rev-vdW-DF2 gives Ta2CdBr6 (space group C2/m) a formation energy of -0.88 eV per atom.
DFT-PBEsol gives ordered GeS0.2Te0.8 (space group Imm2, orthorhombic) a formation energy of -0.10 eV per atom.
DFT-PBEsol gives CoNiSi (space group P63/mmc, hexagonal) a formation energy of -0.53 eV per atom.
PET-OMAD-S (machine-learned potential) predicts that Zr5MoSi4 (space group P4/m, tetragonal) has a formation energy of -0.90 eV per atom.
DFT (LDA) predicts that Mo2RhCo (space group P4/mmm) has a formation energy of -0.11 eV per atom.
DFT-HSE06 predicts that Cd2Sn3S3Se2 (space group R-3m, rhombohedral) (remark: doubtful: it includes the strain energy of another functional's geometry) has a formation energy of -0.44 eV per atom.
WC predicts that Pb6S2SeTe3 (space group C2/m) has a formation energy of -0.44 eV per atom.
DFT-HSE06 gives Y4SeS2 (space group R-3m, rhombohedral) a formation energy of -1.86 eV per atom.
PET-OMat-S (machine-learned potential) predicts that SnGe5S3Te3 (space group Cm, monoclinic) has a formation energy of -0.17 eV per atom.
DFT-PBEsol predicts that KNaSe (space group P4/nmm, tetragonal) has a formation energy of -1.09 eV per atom.
optB88-vdW predicts that InAlSe2 (space group R-3m) has a formation energy of -0.75 eV per atom.
DFT-r2SCAN predicts that CuPAsN (space group I212121, orthorhombic) (remark: doubtful) has a formation energy of 0.05 eV per atom.
DFT (LDA) gives In2Al5P6As (space group R3m, rhombohedral) (remark: doubtful: it includes the strain energy of another functional's geometry) a formation energy of -0.46 eV per atom.
DFT-r2SCAN predicts that Mn3NiAl4 (space group C2/m, monoclinic) has a formation energy of -0.38 eV per atom.
MACE-MPA-0 (machine-learned potential) gives ZrAlNi6 (space group P4/mmm, tetragonal) a formation energy of -0.43 eV per atom.
mBEEF gives Cs3Bi (space group P63/mmc) (remark: doubtful: it includes the strain energy of another functional's geometry) a formation energy of -0.39 eV per atom.
DFT-PBEsol gives BeAg2TiTe4 (space group Ama2, orthorhombic) a formation energy of -0.22 eV per atom.
r2SCAN+rVV10 gives NaPb4Ta3O12 (space group Im-3m, cubic) a formation energy of -2.28 eV per atom.
DFT-r2SCAN gives FeRh2In (space group Pm-3m) a formation energy of -0.35 eV per atom.
MACE-MPA-0 (machine-learned potential) gives CaLaRh4Ge4 (space group P4/mmm, tetragonal) a formation energy of -0.87 eV per atom.
DFT-r2SCAN gives Cd4OTe3 (space group P3m1, trigonal) a formation energy of -0.53 eV per atom.
WC predicts that LaRu4Sb12 (space group Im-3) (remark: doubtful: it includes the strain energy of another functional's geometry) has a formation energy of -0.38 eV per atom.
DFT-PBEsol predicts that Hg4SeSTe2 (space group I-4, tetragonal) has a formation energy of -0.16 eV per atom.
r2SCAN+rVV10 predicts that GeBi2Te4 (space group R3m, rhombohedral) (R3m ordered phase, 30% dissimilar pairs) has a formation energy of -0.19 eV per atom. When GeBi2Te4 (R-3m) is measured, the formation enthalpy is -0.2218 eV/atom (powder, 298 K, EMF of concentration cells).
MACE-MPA-0 (machine-learned potential) predicts that PtCu4In (space group P-6m2) has a formation energy of 0.01 eV per atom.
DFT-PBEsol gives Co3Mo2Al (space group P4/mmm, tetragonal) a formation energy of -0.21 eV per atom.
DFT (LDA) predicts that InGa3P3Sb (space group P3m1) has a formation energy of -0.22 eV per atom.
LAK predicts that HfMoCN (space group R3m, rhombohedral) (remark: doubtful: it includes the strain energy of another functional's geometry) has a formation energy of -0.81 eV per atom.
DFT (LDA) predicts that HfMgTi2Sb2 (space group I4mm, tetragonal) (remark: doubtful: it includes the strain energy of another functional's geometry) has a formation energy of -0.43 eV per atom.
PET-OMAD-S (machine-learned potential) gives Al7P3AsSb3 (space group Imm2) a formation energy of -0.13 eV per atom.
PET-MAD-S 1.6 (machine-learned potential) gives MgInF5 (space group Immm, orthorhombic) a formation energy of -3.18 eV per atom.
DFT-r2SCAN predicts that PtCu5 (space group P4/mmm, tetragonal) has a formation energy of -0.05 eV per atom.